[OFR2] MnSeO5 in C2/c: maximum site-projected spin moment = 2.590 Bohr magnetons
[DD-PBE0] Ba3Gd2Se6 in I4/mmm: maximum site-projected spin moment = 6.850 Bohr magnetons
[PBEsol] tetragonal Co3Ga2 in P4/mmm: maximum site-projected spin moment = 1.774 Bohr magnetons
[LDA] monoclinic ZrV2Te4 in Cm: maximum site-projected spin moment = 2.320 Bohr magnetons
[PBE0] monoclinic In2VF6 in C2/m, spins ferromagnetic: maximum site-projected spin moment = 1.011 Bohr magnetons
[r²SCAN] VBr3, sheet, on the lattice of VCl3 (remark: doubtful: the cells may be in different spin or electronic states, so their differences needn't come from the stated change): maximum site-projected spin moment = 1.889 Bohr magnetons
[rVV10] triclinic C4H24Cl2N8NiO8Se4 in P-1, on the lattice of C4H24Cl2N8NiO8S4: maximum site-projected spin moment = 1.479 Bohr magnetons
[HSE06] cubic AgCr4MnSe8 in F-43m: maximum site-projected spin moment = 4.361 Bohr magnetons
[PBEsol+U] AmOI, 2D sheet: maximum site-projected spin moment = 6.113 Bohr magnetons
[r²SCAN] PbCrF6 in I4/mmm, on the lattice of PbMoF6 (remark: doubtful): maximum site-projected spin moment = 1.778 Bohr magnetons
[r²SCAN] Mg2V3O8 in C2/m, -3% biaxial strain in the (001) plane: maximum site-projected spin moment = 0.976 Bohr magnetons, E_strain = 15.05 meV per atom, average in-plane stress (tensile positive) = -7.423 GPa
[TASK] gamma-nickel(II) orthosilicate, +3% biaxial strain in the (001) plane: maximum site-projected spin moment = 1.738 Bohr magnetons; vs measured: unstrained Ni2SiO4 (Pnma): ordered moment = 2.03 μB (for Ni, 2 K, neutron powder diffraction)